{"compound": "Cd1 Hg2 Mg1 Se4", "space_group": "P-1", "system": "biaxially strained by +2.4% in the (010) plane", "method": "GGA-PBEsol", "atomic volume [Å3/atom]": 26}
{"compound": "O3 Pd1 Sr1", "space_group": "P63/mmc", "method": "r²SCAN", "harmonic average of the effective mass of holes over crystal directions [m0]": 2.143}
{"compound": "NiZrO3", "space_group": "R-3", "method": "r²SCAN", "atomic volume [Å3/atom]": 11}
{"compound": "Co2 Pt1", "space_group": "Cmcm", "system": "ferromagnetic alignment", "method": "r²SCAN", "atomic volume [Å3/atom]": 12}
{"compound": "NbTe", "space_group": "P63/mmc", "method": "WC", "DOS near EF (about ±0.2 eV) [states/eV per atom]": 0.746, "average Fermi velocity [10⁵ m/s]": 4.332}
{"compound": "Bi2 O6 U1", "space_group": "P-3m1", "method": "mTASK", "calculated direct band gap [eV]": 2.256}
{"compound": "Ga5 Hg2 In1 Sr2", "space_group": "C2", "method": "PET-OMat-S (machine-learned potential)", "modulus of rigidity (Hill average) [GPa]": 12.51, "isotropic Young's modulus in the Voigt–Reuss–Hill (VRH) scheme [GPa]": 33.91, "Voigt-Reuss-Hill Poisson ratio ν_VRH": 0.356, "polycrystalline P-wave velocity [km/s]": 2.815, "polycrystalline transverse sound velocity [km/s]": 1.333, "Debye temperature ΘD from the average sound velocity [K]": 153.7}
{"compound": "Ca2 F2 Se1", "space_group": "P-3m1", "system": "at the lattice parameters of Ca2SF2", "method": "SevenNet-l3i5 (machine-learned potential)", "modulus of rigidity (Hill average) [GPa]": 34.77, "isotropic Young's modulus in the Voigt–Reuss–Hill (VRH) scheme [GPa]": 90.61, "second-order elastic constant C11 [GPa]": 112.6, "second-order elastic constant C12 [GPa]": 53.24, "second-order elastic constant C13 [GPa]": 57.85, "second-order elastic constant C33 [GPa]": 128.2}
{"compound": "Co6 Ge4 Pt1", "space_group": "P3m1", "method": "SevenNet-0 (machine-learned potential)", "second-order elastic constant C44 [GPa]": 22.63, "Voigt-Reuss-Hill Poisson ratio ν_VRH": 0.426, "polycrystalline P-wave velocity [km/s]": 4.159, "polycrystalline transverse sound velocity [km/s]": 1.489, "Debye temperature ΘD from the average sound velocity [K]": 212.0}
{"compound": "Ge4 Mo1 Ti2 V4 W1", "space_group": "Cm", "method": "r²SCAN", "E_f [eV atom⁻¹]": -0.1}
{"compound": "Nb1 Zn2", "space_group": "I4/mmm", "expt.": "Nb1 Zn2 (P63/mmc): volume = 15.02 Å³/atom (diffraction)", "method": "LDA", "atomic volume [Å3/atom]": 14}
{"compound": "RuCu5", "space_group": "Cmmm", "system": "at 5 GPa", "method": "r²SCAN", "DOS near EF (about ±0.2 eV) [states/eV per atom]": 0.759, "modulus of rigidity (Hill average) [GPa]": 57.93, "isotropic Young's modulus in the Voigt–Reuss–Hill (VRH) scheme [GPa]": 159.1, "Voigt-Reuss-Hill Poisson ratio ν_VRH": 0.373, "polycrystalline P-wave velocity [km/s]": 5.352, "polycrystalline transverse sound velocity [km/s]": 2.409}